Computed values

Formula  Symmetry  Case  observed  Functional  Remark  Result
Ga3Ni4Mg  R-3m  -  -  r2SCAN+rVV10  -  average DOS within approximately ±0.2 eV of the Fermi level 0.422 states/eV per atom
Cu2NiCo  R-3m  (11-20) surface plane, 7.4 Å thick layer  -  DFT-PBEsol  -  computed band gap 0.0 eV
TlHBr2  I4/mcm  -  -  SevenNet-0 (machine-learned potential)  without LO-TO splitting  maximum zone-center phonon frequency (no LO-TO splitting) 602 cm⁻¹
HfTi2SiC4  P3m1  -  -  DFT-PBEsol  -  elastic stiffness constant C13 134.2 GPa; elastic stiffness constant C33 207.9 GPa; elastic stiffness constant C44 49.71 GPa; Poisson's ratio from the Hill-averaged bulk and shear moduli 0.352; aggregate compressional wave velocity VP 6.588 km s⁻¹; isotropic aggregate VS 3.149 km s⁻¹
Ba2SrB2O6  C2/m  neutral Sr-on-Ba antisite, 33-atom cell  -  hybrid DFT (HSE06)  -  computed widest band gap in the vicinity of the Fermi level 5.252 eV; computed E_gap (HOMO-LUMO) 5.252 eV
Al3GaAs2Sb2  Cm  -  -  WC  -  CBM effective mass 0.09 m0
Sn2PdCa  Cmcm  -  -  SOGGA  doubtful: it includes the strain energy of another functional's geometry  enthalpy of formation -0.7 eV per atom
AlAu2  Fmmm  -  -  MACE-MPA-0 (machine-learned potential)  -  volume per atom 17 Å3/atom
MnRbCl2Br  I4/mcm  neutral missing Mn atom, simulation box of 40 atoms  -  DFT (LDA)  -  net spin magnetisation per cell 3 μB; maximum site-projected spin moment 4.648 μB
Ta15Sc2Nb13C15  Cm  close pair  -  DFT (r2SCAN)  -  average DOS within approximately ±0.4 eV of the Fermi level 0.401 states/eV per atom; energy change ΔE on forming the pair from isolated defects 0.216 eV
Zn2RbBO3Br2  R32  S on the Br site, 1/8 substitution  -  DFT-PBEsol  -  net spin magnetisation per cell 1 μB; maximum site-projected spin moment 0.538 μB
Mn2IrAl  F-43m  neutral Mn vacancy (next to 4 Ir and 4 Mn), 32-atom cell, from the pure elements  -  MACE-MPA-0 (machine-learned potential)  -  defect formation energy 1.5 eV
Zr6ZnBi2  P-62m  -  -  optB88-vdW  -  average DOS within approximately ±0.4 eV of the Fermi level 0.768 states/eV per atom
8H-zinc sulfide  -  Bi on the S site (site 1 of 4), 1/32 substitution  -  DFT (r2SCAN)  -  substitution energy 4.0 eV
PdMg2  I4_1/amd  -  -  r2SCAN+SOC  -  average DOS within approximately ±0.4 eV of the Fermi level 0.374 states/eV per atom
NiTa  P4/mmm  neutral antisite Ta on the Ni sublattice, simulation box of 32 atoms  -  BEEF-vdW  -  average DOS within approximately ±0.4 eV of the Fermi level 0.934 states/eV per atom
ZrAg2In  P4mm  -  -  DFT (r2SCAN)  -  enthalpy of formation -0.1 eV per atom
RuCs2O2Cl4  I4/mmm  (100) surface plane, 14.5 Å thick layer  -  hybrid DFT (HSE06)  -  ionization potential 7.5 eV
Hf3Sc2N4  P-3m1  (10-10) surface plane, 11.0 Å thick layer  -  SG4  doubtful: it includes the strain energy of another functional's geometry  surface energy γ 2.9 J/m2
La3CaSe4  Pm-3m  neutral interstitial Xe, simulation box of 32 atoms  -  DFT-PBEsol  -  average DOS within approximately ±0.4 eV of the Fermi level 0.490 states/eV per atom
NbTi2B4  Immm  (100) surface plane, 7.6 Å thick layer  -  DFT-PBEsol  -  E_vac − EF 4.0 eV
Ge5As  C2/m  -  -  DFT-PBEsol  -  enthalpy of formation 0.1 eV per atom
Rh2Pt4In7Sn  Pm  -  -  DFT-PBEsol  -  enthalpy of formation -0.3 eV per atom
antifluorite magnesium germanide  Fm-3m  (110) surface plane, 6.7 Å thick layer  bulk Mg2Ge (Fm-3m): band gap 0.54 eV (polycrystal)  DFT (LDA)  doubtful: the gap is so narrow that the bands may be crossed or inverted  computed band gap 0.0 eV
Hg3Cd4S6Se  Cm  -  -  DFT-PBEsol  -  bulk modulus K 59 GPa
Sc2In3N5  R3m  -  -  DFT (r2SCAN)  -  length of lattice vector a 3.507 Å; c-axis lattice parameter 42.55 Å
Ni7Pt3  Pmm2  (110) surface plane, 4.2 Å thick layer  -  HISS  doubtful: it includes the strain energy of another functional's geometry  surface energy γ 1.4 J/m2
Bi3TeSe3  P21/m  (010) surface, 6.1 Å film  -  hybrid DFT (HSE06)  -  computed band gap 0.0 eV
V2W2S5Se3  P3m1  neutral interstitial F, pure-element reservoirs, 36-atom supercell  -  rVV10  -  defect formation energy -1.7 eV
Sn4AsSeS2  P2/m  I on the S site (site 1 of 2), 1/8 substitution  -  rev-vdW-DF2  -  average DOS within approximately ±0.4 eV of the Fermi level 0.317 states/eV per atom
hexagonal CoMnGe  P6_3/mmc  Ir on the Co site, 1/12 substitution  -  PBEsol+DMFT  -  largest screened d-shell local moment in the paramagnetic phase 3.184 μB; highest instantaneous on-site magnetic moment of the d electrons 3.413 μB
AlZnTi3  Cmcm  (110) surface plane, 7.6 Å thick layer  -  DFT (r2SCAN)  -  mean NN distance 2.723 Å; film thickness t from the outermost nuclear positions 7.133 Å; shortest interatomic distance 2.685 Å